Simulation summary

When Ba2InO3Br [No. 129] (+1% (001) biaxial strain) is calculated with PBEsol (remark: without LO-TO splitting), the highest-frequency Γ mode without LO–TO splitting is 574 1/cm.
When ScCu4Cd [No. 216] (+2.4% (110) biaxial strain) is calculated with HSE06, the calculated energy band gap is 0.0 eV.
When Co3Ge2 [No. 166] is calculated with PBEsol, the lowest ω_opt(Γ) (< 0 if imaginary) is 87.29 1/cm.
We ran LDA on hcp Ni (applied [1-100]–[11-20] shear of +3%) and found that its net magnetization is 0.6 Bohr magnetons per atom. As measured, unstrained Ni (fcc, Fm-3m) has a saturation moment per atom of 0.6 μB.
We ran sX-LDA on SnGe2SiTe8 [No. 81] and found that its calculated minimum direct energy gap is 0.368 eV.
We ran PET-OMat-S (machine-learned potential) on InGaNBi [No. 31] (lattice parameters set to InGaNSb values) and found that its lowest ω_opt(Γ) (< 0 if imaginary) is 33.36 1/cm.
We ran HSE06 on MgAg2SiSe4 [I-42m] (+3% uniaxial strain along [001]) and found that its lowest ω_opt(Γ) (< 0 if imaginary) is 43.97 1/cm.
When TlGa4AlP6 [No. 156] is calculated with GFN1-xTB (tight binding) (remark: without LO-TO splitting), the highest-frequency Γ mode without LO–TO splitting is 410 1/cm.
When BiSb3O8 [C2] (+2% biaxial strain in the (001) plane) is calculated with PET-OMAD-S (machine-learned potential), the volume is 13 Å³/atom.
When half-Heusler LaPdBi is calculated with r2SCAN, the unit cell dimension a is 6.925 Å, the crystallographic density D_x is 9.087 g/cm³ and the mean nearest-neighbour distance is 2.999 Å. Experimentally, it has a = 6.82 Å.
When VWIrAu [Pmmm] is calculated with MS0, the enthalpy of formation is -0.2 eV/atom.
We ran HSE06+BSE on MgS [No. 136] (+2% (110) biaxial strain) and found that its n at 589 nm including e–h interaction is 2.245. As measured, unstrained MgS (halite type, Fm-3m) has a refractive index of 2.272 (at 589 nm).
When Hg4SSe2Te [No. 115] (lattice parameters set to Cd4SSe2Te values) is calculated with PBEsol+U+SOC, the lowest ω_opt(Γ) (< 0 if imaginary) is 13.82 1/cm.
When Ag7Cu [No. 69] is calculated with HSE06, the calculated energy band gap is 0.0 eV.
When MgY2ScC [No. 123] is calculated with PBEsol, the B_0 is 75 GPa.
When Ti3Te2 [No. 139] (lattice parameters set to Hf3Te2 values) is calculated with LDA, the density of states N(E) averaged over approximately E_F ± 0.2 eV is 1.006 states/eV per atom.